DFT results

| formula | space group | system | theory | remark | result | measured |
|---|---|---|---|---|---|---|
| Tc3Ni9Ga3Al | No. 123 | - | r2SCAN | - | density 9.13 g/cm³; energy above competing phases 172 meV/atom; cohesive energy 4.69 eV/atom; states at Fermi level 0.65 per eV per atom | - |
| fcc Cu | - | spin-unpolarized | r2SCAN | - | volume 11.4 Å³/atom | Cu (Fm-3m): volume = 11.81 Å³/atom (diffraction) |
| Sr8BeMn3Ge8O4S24 | No. 82 | - | r2SCAN | - | bulk modulus 47 GPa | - |
| Hf3Ti2Sb3 | No. 193 | - | RPBE | −1.51 eV on another face | adsorption energy of CO by RPBE -1.944 eV | - |
| SrPdAl | Pbcm | (100) surface | r2SCAN | - | surface energy 0.49 J/m2 | - |
| AlTe | P-3m1 | - | r2SCAN+rVV10 | - | net magnetic moment 0.00 μB/atom | - |
| Mg2Al2Se5 | No. 164 | - | r2SCAN+rVV10 | - | binding energy of a hydrogen-like donor 38.4 meV; orbital radius of a hydrogen-like donor 20.2 Å; static permittivity that screens a point charge 9.3 | - |
| MgCd2ZnSe4 | No. 82 | - | r2SCAN | - | electronic permittivity by r2SCAN 5.77 | - |
| Ba3Si4P6 | No. 11 | - | r2SCAN | - | net magnetic moment 0.00 μB/atom | - |
| BaPd3Cu2(11-21) surface | No. 191 | - | PBEsol | - | surface energy 1.33 J/m2 | - |
| CoSc7W12O48 | No. 1 | - | HSE06 | - | calculated band gap 4.65 eV | - |
| Ca3AlSb3 | Pnma | - | HSE06 | - | calculated least direct gap 0.76 eV | band gap = 0.65 eV |